formula  space group  case  method  remark  result  experiment
ScAl$_{2}$Ga$_{3}$As$_{6}$  P31m, no. 157  titanium dopant on an aluminum site, 1 in 6  r²SCAN  -  maximum local spin moment 0.593 μ_B  -
Ga5AlN6  Cm  neutral Ga vacancy (site 1 of 5), 24-atom cell  PBE  -  maximum local spin moment 0.484 μ_B  -
hexagonal Gd$_{2}$O$_{3}$  -  (0001) surface, 17.5 Å film  r2SCAN+rVV10  -  maximum local spin moment 6.753 μ_B  -
MgCr$_{2}$O$_{4}$  I4$_{1}$/amd, no. 141  -  rSCAN  -  maximum local spin moment 2.830 μ_B  ordered moment = 2.08 μB (for Cr, neutron diffraction)
TaN  -  (11$\bar{2}$0)-oriented slab, about 10 Å thick, with V for the outermost Ta  PBE  doubtful  maximum local spin moment 0.949 μ_B  -
MnO2  -  (100) film, about 9 Å thick  PBEsol  not the ground state  maximum local spin moment 2.739 μ_B  -
HfZrO4  P-4m2  neutral Hf vacancy, 24-atom cell  PBEsol  doubtful  maximum local spin moment 0.402 μ_B  -
CrFeCoZn  F$\bar{4}$3m, no. 216  (110) surface, 6.1 Å film  PBEsol  doubtful: the result may have an error that comes from the set-up or the analysis  maximum local spin moment 2.793 μ_B  -
Na$_{3}$VO$_{4}$  I$\bar{4}$2m, no. 121  molybdenum dopant on a vanadium site, 1 in 4  PBEsol  doubtful  maximum local spin moment 0.301 μ_B  -
SmScIr$_{4}$  F$\bar{4}$3m, no. 216  -  PBEsol  -  maximum local spin moment 5.267 μ_B  -
VNiSi  F$\bar{4}$3m, no. 216  (110) surface, 7.7 Å film  PBEsol  -  maximum local spin moment 0.001 μ_B; electronic DOS in a window of about ±0.2 eV centered on the Fermi energy 0.571 states/eV per atom  -
L12 Pd$_{3}$Fe  -  (111) surface, 8.8 Å film  PBEsol  -  maximum local spin moment 3.264 μ_B  -
CoNiBr$_{4}$  C2/m, no. 12  2D slab, 2 layers  HSEsol  -  maximum local spin moment 2.608 μ_B  -
WMoSSe3  P3m1  neutral S-on-W antisite, 24-atom cell  vdW-DF-C09  -  maximum local spin moment 0.000 μ_B  -
Cu$_{3}$Co$_{3}$S$_{4}$Se$_{2}$  P3m1, no. 156  -  HSEsol  -  maximum local spin moment 2.090 μ_B  -
CdMnCl4  C2/m  sheet, 2 layers  rev-vdW-DF2  -  maximum local spin moment 4.436 μ_B  -
Na5MnO4  Pmn21  -  PBE  -  maximum local spin moment 2.954 μ_B  -
zinc-blende GaAs  F-43m  neutral As interstitial, 32-atom cell  PBEsol  -  maximum local spin moment 0.104 μ_B  -
cubic Sc$_{2}$O$_{3}$  -  neutral interstitial scandium, 40-atom cell  PBEsol  -  maximum local spin moment 0.143 μ_B  -
half-Heusler TiCoSb  F-43m  neutral Ti vacancy, 24-atom cell  r²SCAN  -  maximum local spin moment 0.854 μ_B  -
Fe$_{5}$Rh$_{4}$Co  P4/m, no. 83  -  PBEsol  -  maximum local spin moment 3.180 μ_B  -
Cs2CuF6  Fm-3m  -  HSE06  -  maximum local spin moment 0.677 μ_B  -
rock salt PbSe  Fm$\bar{3}$m, no. 225  neutral lead vacancy, 32-atom cell  PBE0  -  maximum local spin moment 0.091 μ_B  -
CdCl2-type MnCl$_{2}$  -  2D slab, 2 layers  LDA (VWN)+U  not the ground state  maximum local spin moment 4.571 μ_B  -